DFT results

Compound & Symmetry & Method & Electron-phonon coupling λ with 0.1 holes per atom in r2SCAN & Logarithmic mean energy of the phonons that couple with 0.1 holes per atom in r2SCAN [meV] & Superconducting temperature by anisotropic theory with 0.1 holes per atom in r2SCAN [K] & Superconducting temperature with 0.1 holes per atom in r2SCAN [K] & observed \\
\hline
InTe & R3m & r²SCAN & 0.28 & 6.3 & 0.0 & 0.0 & InTe (Fm-3m): superconducting temperature 3.51 K (by magnetisation, on a polycrystal) \\
zincblende gallium monoarsenide & F$\bar{4}$3m & r²SCAN & 0.31 & 16.8 & 0.1 & 0.1 & - \\
KZnSb & P6$_{3}$/mmc & r²SCAN & 0.28 & 10.0 & 0.4 & 0.0 & - \\
pyrite-type CdS2 & Pa-3 & r²SCAN & 0.30 & 20.5 & 0.1 & 0.0 & - \\
Al2GeTe & I-42d & r²SCAN & 0.60 & 12.0 & 2.6 & 2.6 & - \\
hexagonal lithium zinc antimonide & - & r²SCAN & 0.27 & 14.0 & 0.0 & 0.0 & - \\
beta-moly disilicide & - & r²SCAN & 0.26 & 30.1 & 0.0 & 0.0 & - \\
MgSnP$_{2}$ & I$\bar{4}$2d & r²SCAN & 0.42 & 13.3 & 0.7 & 0.6 & - \\
BeAl$_{2}$Te$_{4}$ & I$\bar{4}$ & r²SCAN & 0.45 & 10.1 & 0.7 & 0.6 & - \\
wurtzite-stannite Cu2CdGeS4 & Pmn21 & r²SCAN & 0.23 & 13.8 & 0.0 & 0.0 & - \\
ZnBeTe$_{2}$ & P$\bar{4}$m2 & r²SCAN & 0.32 & 14.1 & 0.1 & 0.1 & - \\
KPrTe$_{2}$ & R$\bar{3}$m & r²SCAN & 0.19 & 7.1 & 0.0 & 0.0 & - \\
Ag$_{2}$ZrTe$_{3}$ & C2/m & r²SCAN & 0.33 & 7.6 & 0.1 & 0.0 & - \\
CuPdSbS3 & P212121 & r²SCAN & 0.42 & 12.1 & 0.7 & 0.6 & - \\
wurtzite gallium mononitride & - & r²SCAN & 0.19 & 33.7 & 0.0 & 0.0 & - \\
AgGaTe2 & I-42d & r²SCAN & 0.33 & 7.0 & 0.0 & 0.0 & - \\